How well do first-principles methods describe C10H9ClN2O (P-1)?

### Volume
| source | value | notes |
|---|---|---|
| HSE06+D3 | 9.999 Å³/atom | calculated |
| r2SCAN+rVV10 | 9.62 Å³/atom | calculated |
| lab | 10.47 Å³/atom | 294 K, diffraction |